First-principles data

* Zr2Ge (P-62m, No. 189): r2SCAN DOS within ~0.4 eV of E_F 0.633 states/eV per atom
* Nb (niobium): HSE12s DOS within ~0.4 eV of E_F 1.284 states/eV per atom
* Mo2Zn9Al3 (P-3m1, No. 164), point defect Al_Mo⁰, relative to the pure elements, supercell of 42 atoms: PET-OMat-S (machine-learned potential) formation enthalpy 2.1 eV
* Ta6CrRu (I4/mmm, No. 139), (100)-oriented surface, t_film = 6.7 Å: r2SCAN DOS within ~0.2 eV of E_F 1.190 states/eV per atom
* SrAu2AgGe (Imm2): PBEsol frequency of the lowest Γ-point optical mode (negative values denote imaginary frequencies) 34.50 1/cm
* VPd9Zn2 (P4/mmm): BEEF-vdW DOS within ~0.4 eV of E_F 0.901 states/eV per atom
* Y3Sc3In2N8 (P2/m, No. 10): MACE-MPA-0 (machine-learned potential) bulk modulus K 166 GPa
* LiBaAlF6 (P312, No. 149): PBEsol volume per atom 14 Å³ per atom [lab value: LiBaAlF6 (P21/c): volume 12.84 Å³/atom (296 K, diffraction)]